At the rev-vdW-DF2 level, VMoNbS6 (Cm) shows a lattice parameter along the a axis of 16.70 Å, a b-axis length of 3.219 Å, a c lattice constant of 6.246 Å, a crystallographic density Dx of 4.483 g/cm³, a nearest-neighbor distance averaged over all atoms of 2.381 Å and an angle β between the conventional lattice vectors a and c of 107.5 °.
At the r²SCAN level, WRhCoCu (F-43m) (at the lattice parameters of NbRhCoCu) shows a nearest-neighbor distance averaged over all atoms of 2.584 Å and an average of the 8 shortest interatomic distances from the W site of 2.584 Å.
According to r²SCAN, ScHfAu4 (C2/m) (under +3% shear between [001] and [010]) has a nearest-neighbor distance averaged over all atoms of 2.852 Å, a d_min(Hf–first shell) of 2.846 Å and a maximum distance from Hf to its first-shell neighbors of 2.923 Å.
According to N12, MgAc2O4 (I4/mmm) has a computed lowest direct bandgap of 2.767 eV.
According to HSE, Ge2Sn3C3 (Pm) has a density of states N(E) averaged over approximately EF ± 0.2 eV of 0.020 states/eV per atom.
At the MACE-MPA-0 (machine-learned potential) level, Ag5NO4Se (P4/nmm) (remark: without LO-TO splitting) shows a highest optical phonon frequency at Γ of 693 cm-1.
According to GW (G0W0@r2SCAN), CaAg2SnSe4 (I-42m) (at the lattice parameters of CaAg2SnS4) has a computed lowest direct bandgap of 1.864 eV.
According to GGA-PBEsol, Sr5Cu (P4/mmm) has a computed band gap Eg of 0.00 eV.
According to PBEsol+D3, antifluorite Li2S (Fm-3m) has a Hill shear modulus of 35.53 GPa, a VRH-averaged elastic modulus E of 85.04 GPa, an elastic stiffness c11 of 93.85 GPa, an elastic stiffness c12 of 23.14 GPa and an elastic stiffness c44 of 35.65 GPa.
According to GGA-PBEsol, ordered Mg0.125Zn0.875O (Cm) ((100) in-plane biaxial strain of -0.8%) has a computed band gap Eg of 0.96 eV.
According to HSE06+D3, C2N2O6Se2 (C2/c) (at the lattice parameters of C2N2O6S2) has a computed lowest direct bandgap of 5.132 eV.
At the HSEsol level, Ti3MoRu3Co (P4mm) ((100) in-plane biaxial strain of +3%) shows a density of states N(E) averaged over approximately EF ± 0.2 eV of 0.281 states/eV per atom, a spin polarization near the Fermi level of 13.05 % and a maximum local spin moment of 2.000 Bohr magnetons.
According to rMS-RPBEl, AlNb2Mo (Immm) has a volume per atom of 16.8 Å³/atom.
At the GGA-PBEsol level, RbTlZn2P2 (P-3m1) shows a computed lowest direct bandgap of 1.055 eV.
At the r²SCAN level, TiMo4 (C2/m) ((010) in-plane biaxial strain of +1%) shows a lattice parameter along the a axis of 13.01 Å, a b-axis length of 4.384 Å, a c lattice constant of 2.804 Å, a crystallographic density Dx of 9.050 g/cm³, a nearest-neighbor distance averaged over all atoms of 2.690 Å and a d_min(Ti–first shell) of 2.731 Å.
According to GGA-PBEsol, Cs2N3I (P4/mbm) has a lowest optical phonon frequency at Γ (imaginary shown as negative) of 42.18 cm-1, an ε∞ (isotropic average) of 3.091, a zero-frequency electronic refractive index (directional average) of 1.758 and a ne − no of -0.122.
According to GGA-PBEsol, CsMgIrCl6 (P312) has a computed band gap Eg of 2.20 eV.
According to MS-PBEl, CrMg6 (Fm-3m) (remark: not the ground state; doubtful) has a spin polarization near the Fermi level of -36.88 %.
At the GGA-PBEsol level, MnBO3 (R-3c) shows a formation enthalpy of -2.05 eV per atom.
According to rVV10, C28H15N5 (P-1) (P = 1.5 GPa) has a volume per atom of 9.4 Å³/atom. Experiment gives C28H15N5 (P-1) at ambient pressure a volume of 10.91 Å³/atom (293 K, diffraction).
At the AM05 level, Pd2AuIn4 (C2/m) shows a density of states N(E) averaged over approximately EF ± 0.2 eV of 0.401 states/eV per atom.
At the PET-OMAD-S (machine-learned potential) level, ordered In2.5Ga0.5NAs2 (Cm) shows a volume per atom of 22.6 Å³/atom.
According to PET-MAD-S 1.6 (machine-learned potential), CaLa3Pt2Si2 (P-1) has a volume per atom of 25.3 Å³/atom.
At the GFN1-xTB (tight binding) level, Al4GaNP4 (Imm2) (uniaxially strained by +1% along [001]) shows a strain energy of 0.413 meV/atom and a uniaxial stress (tension positive) of 0.672 GPa.